DFT results

PBEsol predicts that YScTi4Co2 (space group Pm) (1/1 superlattice) has a cell volume per atom of 17.1 Å³/atom.
optB88-vdW gives IrGe (space group Pnma) a cell volume per atom of 16.5 Å³/atom. When IrGe (Pnma) is measured, the volume is 15.37 Å³/atom (diffraction).
r²SCAN-L predicts that ordered Hf0.5Zr0.5N (space group P6_3/mmc) has an average DOS within approximately ±0.4 eV of the Fermi level of 0.112 states/eV per atom.
PET-OMat-S (machine-learned potential) predicts that TiCu2 (space group P6/mmm) has a Hill shear modulus of 60.93 GPa, a Young's modulus (Voigt–Reuss–Hill average) of 159.1 GPa, a single-crystal elastic constant C11 of 245.6 GPa, a single-crystal elastic constant C12 of 97.45 GPa, a single-crystal elastic constant C13 of 65.32 GPa and a single-crystal elastic constant C33 of 280.0 GPa.
PBEsol gives Ta2Co (space group I4/mcm) an average DOS within approximately ±0.4 eV of the Fermi level of 0.913 states/eV per atom.
r2SCAN predicts that CsZnAs (space group P6_3/mmc) has a cell volume per atom of 30.7 Å³/atom.
PBEsol+SOC gives CoNiPt2 (space group Pmmm) (2/2 superlattice) a net magnetization of 0.78 μB/atom.
r2SCAN gives TiCrAu10 (space group Pmmm) (1/1 superlattice) a net magnetization of 0.43 μB/atom.
r2SCAN predicts that Zr2HfGeO8 (space group I-4) (1 + 1 superlattice) has a median optical excitation energy of 9.146 eV.
PBEsol predicts that CrFeIrPt (space group Pmm2) (1/1 superlattice) (remark: not the ground state; doubtful) has a net magnetization of 0.36 μB/atom.
PBEsol gives ordered CsPbAs0.5P0.5 (space group R3m) (2/2 superlattice) a CBM effective mass of 0.48 m₀.
PET-OMat-S (machine-learned potential) predicts that Ir3PtNi2 (space group P3m1) has a cell volume per atom of 13.7 Å³/atom.
PBEsol predicts that Li2Se2AsPS2 (space group Pm) (1/1 superlattice) has a cell volume per atom of 19.1 Å³/atom.
r2SCAN gives YSiGe (space group P6/mmm) (1/1 superlattice) a cell volume per atom of 20.4 Å³/atom.
LDA predicts that Li2GeSe3 (space group Cc) has a calculated band gap Eg of 1.55 eV.
r2SCAN predicts that ordered Nb3Te0.5S0.5 (space group P-3) (3/3 superlattice) has an average DOS within approximately ±0.4 eV of the Fermi level of 0.530 states/eV per atom.